DFT results

| crystal | space group | system | functional | remark | result | lab value |
|---|---|---|---|---|---|---|
| Zn2Pd2Sr | I4/mmm | - | DFT-PBEsol | - | density 7.37 g/cm³; D(E_F) 0.32 per eV per atom | - |
| Tl7Tm | Fm-3m | - | DFT-r2SCAN | 4f moments left out | total magnetic moment per atom 0.00 Bohr magnetons per atom | - |
| TeCl4 | Fdd2 | - | evGW0 | - | calculated electronic band gap 4.11 eV | - |
| LaRbO2 | R-3m | - | DFT-r2SCAN | - | calculated Kane parameter E_p for the transition across the lowest direct bandgap 0.48 eV | - |
| Nb3SbS6 | P-62m | - | DFT-r2SCAN | - | E_form -1.01 eV per atom | - |
| Ti3PtN | I4/mcm | - | DFT-PBE | - | E_form -1.23 eV per atom | - |
| Be5CN2 | I-4m2 | - | DFT-r2SCAN | - | calculated electronic band gap 2.45 eV | - |
| potassium carbodiimide | C2/m | - | HSE06+D3 | - | E_form -0.58 eV per atom | - |
| CoTaSb | F-43m | - | PBEsol, quasi-harmonic to first order | - | orientationally averaged linear TEC α at room temperature (GGA-PBEsol) 9.4 10⁻⁶/K; PBEsol mean coefficient of linear thermal expansion (CLTE) between 300 and 1000 K 10.0 10⁻⁶/K; PBEsol Grüneisen parameter γ at room temperature 2.13 | - |
| ScLiSe2 | I4_1/amd | - | r²SCAN+rVV10 | - | total magnetic moment per atom 0.00 Bohr magnetons per atom | - |
| Y2SiI | R-3m | - | DFT-PBEsol | - | phonon-limited resistivity along the most conductive direction at room temperature 22.90 μΩ·cm; ρ_max/ρ_min over crystal directions 3.66; Ziman resistivity ρ_e-ph at T = 77 K 5.44 μΩ·cm; relative temperature coefficient of the electron-phonon resistivity, d(ln ρ)/dT, at room temperature 0.36 % per K; τ_Drude(300 K) 12.5 fs; plasma frequency (PBEsol) 3.59 eV | - |
| CuAs | P6_3/mmc | - | isotropic Eliashberg theory in PBEsol | - | superconducting critical temperature T_c from the isotropic Eliashberg equations 3.5 K | - |
| VLi3S4 | P-43m | - | DFT-r2SCAN | - | high-frequency dielectric constant ε_∞ 3.06; frequency of the lowest-lying optic mode at the zone centre 86 cm⁻¹; wavenumber of the highest vibrational mode at the Brillouin zone center with TO–LO splitting 534 cm⁻¹ | - |
| CuSr2LiP2 | Pmmn | - | DFT-r2SCAN | - | density 3.97 g/cm³; energy relative to competing phases 17 meV per atom; cohesive energy E_c 3.68 eV per atom | - |
| Pt3BaP4 | P6/mmm | - | DFT-r2SCAN | - | average volume per atom 22.8 Å^3/atom | - |
| dithallium tritelluride | C2/c | - | DFT-r2SCAN | - | total magnetic moment per atom 0.00 Bohr magnetons per atom | - |
| MnLi2O2 | P-3m1 | - | DFT-r2SCAN | - | average volume per atom 9.1 Å^3/atom | volume 9.38 Å³/atom (diffraction) |
| SnPtMg | P-62m | - | DFT-r2SCAN | - | solar absorptance of a flat surface 34 %; localised surface plasmon Q factor (−ε_1/ε_2) for 633 nm light 0.59; spectral reflectance at 633 nm 67 %; luminous transmittance in daylight (10 nm film) 30 %; difference in reflectivity between polarization directions at a wavelength of 633 nm 7 points; second-highest principal plasma energy divided by the highest 0.82 | - |
| KMgSb | P4/nmm | - | DFT-r2SCAN | - | ε_elec from r2SCAN 6.56 | - |
| Al2RhOs | I4/mmm | - | DFT-r2SCAN | - | total magnetic moment per atom 0.00 Bohr magnetons per atom | - |
| CaTh3As4 | Pm-3m | - | DFT-PBEsol | - | resistivity of a square wire of width 8 nm at room temperature 28.8 μΩ·cm | - |
| titanium trihydride | Fm-3m | - | DFT-r2SCAN | - | density 3.78 g/cm³; energy relative to competing phases 229 meV per atom; cohesive energy E_c 3.10 eV per atom; D(E_F) 0.36 per eV per atom | - |
| Cs2TlBiH2 | Imm2 | gap: own, wavelength: 589, thickness: 500 | DFT-r2SCAN | - | calculated absorption onset relative to the band gap 0.13 eV; calculated Kane parameter E_p for the transition across the lowest direct bandgap 0.24 eV; difference in optical absorption threshold between polarizations 0.47 eV; optical absorption coefficient α at 589 nm 21.85 per μm; photovoltaic efficiency limit for an absorber thickness of 500 nm 23.8 %; index of refraction n for 589 nm light 2.56 | - |
| CuGaAl | P4mm | - | DFT-r2SCAN | - | width of the energy window where the principal components of Re ε differ in sign 0.15 eV; C* (CIE L*C*h) 6; L* colour parameter 85; colour coordinate a* -2; CIELAB yellow-blue coordinate b* -5; lowest of the three principal plasma energies 5.20 eV | - |